At the GW (G0W0 from PBE) level, 3C-SiC in No. 216 (+2% biaxial strain parallel to (111)) shows a calculated electronic band gap of 2.07 eV. In the lab, unstrained SiC (β (cubic, 3C), F-43m) shows a band gap of 2.3 eV.

At the PBEsol level, CoPt3Ni2 in C2/m (+1.5% biaxial strain in the (001) plane) shows a cell length a of 8.679 Å, a cell parameter along the b axis of 2.714 Å, a c lattice constant of 7.381 Å, a theoretical density of 15.93 g cm⁻³, an average nearest-neighbor distance of 2.625 Å and a smallest first-neighbour distance of platinum of 2.624 Å.

At the rigid-ion Morse (force field) level, SnGe2SiO8 in No. 10 (+1% biaxial strain parallel to (001)) shows a total energy per atom referenced to zero strain of 2.653 meV per atom and an avg. in-plane stress (+ = tension) of 4.321 GPa.

At the MACE-MPA-0+D3(BJ) (machine-learned potential) level, BaSrZr2O6 in Fm-3m shows an incompressibility of 159 GPa.

At the PBE level, hcp Mg (at 0.5 GPa) shows a bulk resistivity × MFP, c direction of 8.888 10⁻¹⁶ Ω m².

At the TASK level, YInN2 in No. 166 (at 1.5 GPa) shows a calculated electronic band gap of 2.83 eV.

At the PBEsol level, YScIn2N4 in No. 166 (R-3m atomic arrangement with 33% mixed pairs) shows a formation energy from the elements of -0.90 eV/atom.

At the mBJ level, KFeTe2 in No. 15 shows a highest spin moment of any atom of 3.256 μ_B.

According to PBEsol, rhombohedral Bi in R-3m (remark: without LO-TO splitting) has a highest-frequency Γ mode without LO–TO splitting of 97 cm^-1. As measured, Bi (R-3m) has a highest zone-centre phonon of 2.9 THz (A7, A1g mode, pump-probe coherent phonon).

At the LDA level, CoNi2Si6 in P-3m1 (-0.5% biaxial strain in the (0001) plane) shows an electronic density of states near the Fermi level (within about 0.2 eV) of 0.201 states/eV per atom.

At the PBEsol level, K2Sb4S7 in C2/c shows a CBM effective mass of 0.63 mₑ.

According to PW91, ZrTaC2 in Imma has a formation energy from the elements of -0.89 eV/atom.

According to PBEsol, Sn3Zr3N8 in No. 44 has a directional harmonic mean hole mass ⟨1/m_h*⟩⁻¹ of 0.691 mₑ.

At the PBEsol level, a two-dimensional crystal of Sr2CuO2I2 (remark: doubtful) shows an electronic density of states near the Fermi level (within about 0.2 eV) of 0.138 states/eV per atom.

At the r2SCAN level, Sn2Bi2Te5 in No. 8 shows a calculated electronic band gap of 0.00 eV.

At the PBE level, Ga3AlO6 in No. 146 shows a directional harmonic mean hole mass ⟨1/m_h*⟩⁻¹ of 1.545 mₑ.

At the PBE level, rock-salt InN in Fm-3m shows an electronic density of states near the Fermi level (within about 0.2 eV) of 0.025 states/eV per atom, a G_Hill of 93.83 GPa, a polycrystalline Young's modulus (Hill) of 234.3 GPa, a C11 of 247.7 GPa, a C12 of 109.3 GPa and a C44 of 115.1 GPa.

According to PBE, PdCuSn8 in No. 21 has an electronic density of states near the Fermi level (within about 0.2 eV) of 0.423 states/eV per atom.

At the PBE level, BaMg2Sb2 in No. 164 shows a theoretical density of 4.316 g cm⁻³, an average nearest-neighbor distance of 3.046 Å, a cell length a of 4.819 Å, a c lattice constant of 8.215 Å and an average nearest-neighbor distance at the 6-coordinate Ba site of 3.549 Å. Measurements on it find a density of 4.47 g/cm³ (Al2CaSi2 type, X-ray density) and a = 4.768, c = 8.129 Å (polycrystal, powder X-ray diffraction).

According to rev-vdW-DF2, rock-salt GeSe in Fm-3m has a V/N of 22.4 Å3/atom. When GeSe (Pnma) is measured, the volume is 22.91 Å³/atom (diffraction).

According to PBEsol, CsGaTe2 in C2/c (-2% biaxial strain in the (010) plane) has a total energy per atom referenced to zero strain of 3.242 meV per atom and an avg. in-plane stress (+ = tension) of -0.644 GPa.

At the PBEsol level, In8P3As5 in No. 160 shows a V/N of 27.2 Å3/atom.

According to WC+SOC, Si3C5 in No. 215 has a calculated electronic band gap of 1.29 eV.

According to r2SCAN, Ge5C7 in Cm has a cell length a of 13.46 Å, a cell parameter along the b axis of 2.853 Å, a c lattice constant of 7.813 Å, a theoretical density of 5.030 g cm⁻³, an average nearest-neighbor distance of 1.758 Å and an interaxial angle β in the conventional cell of 100.4 °.